DFT results

1. GeCr₂SiSe₆, nanosheet: LDA largest single-site spin moment (m_max) 3.378 μ_B
2. MnBi₂Se₄ (space group P1̄, triclinic): LDA+U (remark: not the ground state) largest single-site spin moment (m_max) 4.454 μ_B; vs expt.: MnBi2Se4 (C2/m): ordered moment 3.45 μB (single crystal, for Mn, 4.2 K, single-crystal neutron diffraction)
3. GdGaO3 (space group C2/m), (001) surface, 17.3 Å film: r2SCAN+D3(BJ) largest single-site spin moment (m_max) 6.859 μ_B
4. rock-salt HoS: HSE06 largest single-site spin moment (m_max) 3.927 μ_B
5. α-MnSO₄: r2SCAN largest single-site spin moment (m_max) 4.599 μ_B; vs expt.: ordered moment 4.8 μB (for Mn, at 4.2 K, by neutron diffraction, on a polycrystal)
6. MgNiO2 (space group R-3m), (11-20) surface, 7.5 Å film: PBE largest single-site spin moment (m_max) 1.532 μ_B
7. NiAg (space group P4/mmm, tetragonal): revPBE largest single-site spin moment (m_max) 0.321 μ_B
8. cubic KMnF₃: r2SCAN largest single-site spin moment (m_max) 4.562 μ_B; vs expt.: ordered moment 5.1 μB (perovskite, for Mn, neutron diffraction)
9. Li₆MnCl₈ (space group Fm3̄m, cubic): r2SCAN+rVV10 largest single-site spin moment (m_max) 4.420 μ_B
10. stannite Cu₂MnSnS₄ (space group I4̄2m, tetragonal): HSE03 largest single-site spin moment (m_max) 4.154 μ_B; vs expt.: ordered moment 4.28 μB (for Mn, at 2 K, by neutron diffraction, on a single crystal)
11. CuV₂O₆ (space group P1̄, triclinic): PBEsol+U largest single-site spin moment (m_max) 0.652 μ_B; vs expt.: ordered moment 0.7 μB (triclinic, for Cu, 0 K, powder neutron diffraction with NMR extrapolation)
12. MgSiO₃ (space group Imm2, orthorhombic), Al atom occupying a Si lattice site (site 1 of 2), 1 in 6: PBE largest single-site spin moment (m_max) 0.088 μ_B
13. Mn₂STe (space group R3m, rhombohedral), (112̄0) surface plane, 8.3 Å film: PBEsol largest single-site spin moment (m_max) 4.764 μ_B
14. Ba₂ZrSnO₆ (space group P4/mmm, tetragonal), neutral Ba monovacancy, 30-atom cell: r2SCAN+D3(BJ) largest single-site spin moment (m_max) 0.158 μ_B
15. Sb₂MnFeO₆ (space group R3, rhombohedral): r2SCAN (remark: not the ground state) largest single-site spin moment (m_max) 3.809 μ_B
16. HfS₂, Sb atom occupying a S lattice site in a sheet, 7.14% Sb: PBE largest single-site spin moment (m_max) 0.223 μ_B
17. CsRbKCrF₆ (space group F4̄3m, cubic): PBEsol largest single-site spin moment (m_max) 2.352 μ_B
18. Na3Cl2I (space group P-3m1), S substituting for I, under +2.4% of biaxial strain in the (0001) plane (on the ordered crystal's own axes), 1 in 4: PW91 largest single-site spin moment (m_max) 0.722 μ_B
19. VO2 (space group Pnma), (010) surface, 5.7 Å film: PBE+U largest single-site spin moment (m_max) 1.175 μ_B
20. KMgNiO₆I (space group P312, trigonal), (112̄0) surface plane, 5.2 Å film: PBEsol largest single-site spin moment (m_max) 0.943 μ_B
21. BP, neutral B vacancy in a sheet, 32-atom cell: PBE largest single-site spin moment (m_max) 0.111 μ_B
22. wurtzite AlN, C atom occupying a N lattice site, under -0.5% of biaxial strain in the (0001) plane, 5.56% C: PBEsol largest single-site spin moment (m_max) 0.278 μ_B
23. BaMn₂Sb₂ (space group I4/mmm, tetragonal): r2SCAN largest single-site spin moment (m_max) 4.154 μ_B; vs expt.: ordered moment 3.83 μB (tetragonal ThCr2Si2-type, single crystal, for Mn, 6 K, single-crystal neutron diffraction)
24. CuCrS₂ (space group R3m, rhombohedral): r2SCAN largest single-site spin moment (m_max) 3.047 μ_B; vs expt.: ordered moment 2.37 μB (for Cr, by neutron diffraction)
25. AgCrTe₂ (space group P3̄m1, trigonal), (112̄0) surface plane, 4.2 Å film: HSE06 largest single-site spin moment (m_max) 3.653 μ_B
26. MgZn₂O₃ (space group Cmc2₁, orthorhombic), N atom occupying an O lattice site (next to 2 Mg and 2 Zn), 5.56% N: PBEsol (remark: doubtful) largest single-site spin moment (m_max) 0.426 μ_B
27. Cu2MnGeS4 (space group Pmn21): PBE largest single-site spin moment (m_max) 4.151 μ_B; vs expt.: ordered moment 4.3 μB (for Mn, neutron diffraction)
28. monoclinic LaTaO₄, Mo atom occupying a Ta lattice site, 1 in 4: PBE (remark: doubtful) largest single-site spin moment (m_max) 0.424 μ_B
29. rock-salt KCl (space group Fm-3m), S substituting for Cl, 1 in 16: PBEsol (remark: doubtful) largest single-site spin moment (m_max) 0.751 μ_B
30. grattarolaite (Fe3PO7) (space group R3m): PBE+U (remark: not the ground state) largest single-site spin moment (m_max) 4.280 μ_B; vs expt.: ordered moment 4.14 μB (rhombohedral, for Fe, neutron powder diffraction)
31. ZrNCl, neutral Zr monovacancy in a sheet, 24-atom cell: PBEsol largest single-site spin moment (m_max) 0.316 μ_B
32. ZnCr₂O₄ (space group I4₁/amd, tetragonal): r2SCAN+rVV10 largest single-site spin moment (m_max) 2.403 μ_B